First-principles data

Q: What does r²SCAN give for SrPd2SiAs (I4mm, #107)?
A: The frequency of the lowest Γ-point optical mode (negative values denote imaginary frequencies) is 78.35 cm-1.

Task: estimate the WC result for MoFe2ScN (P4/mmm).
Answer: electronic DOS in a window of about ±0.4 eV centered on the Fermi energy 0.847 states/eV per atom and maximum site-projected spin moment 1.982 μB

Q: What does r2SCAN+SOC give for TlAsS2 (R3m, #160)?
A: The volume is 23 Å³/atom.
In the lab, TlAsS2 (P21/c) shows a volume of 25.61 Å³/atom (diffraction).

Task: estimate the HSE06 result for LaPd4Zn (Cmmm, #65) (-3% (100) biaxial strain) (remark: without LO-TO splitting).
Answer: top zone-centre optical mode 261 cm-1

Q: What does PBEsol give for Y2CS (R3m) (-2.25% biaxial strain in the (11-20) plane, other dimensions held) (remark: doubtful: the gap is so narrow that the bands may be crossed or inverted)?
A: The calculated minimum direct band gap is 0.127 eV.

Q: What does GW (G0W0 from PBEsol) give for Mg2SeTe (P3m1)?
A: The calculated band gap Eg is 3.0 eV.

Task: estimate the rVV10 result for Y4Se3SCl4 (Fmm2) (+0.75% shear strain between [100] and [001]).
Answer: frequency of the lowest Γ-point optical mode (negative values denote imaginary frequencies) 58.73 cm-1

Q: What does LDA give for ordered SnS0.2Se0.6Te0.2 (R3m, #160) (uniaxial strain ∥ [0001]: -1.5%)?
A: The volume is 26 Å³/atom.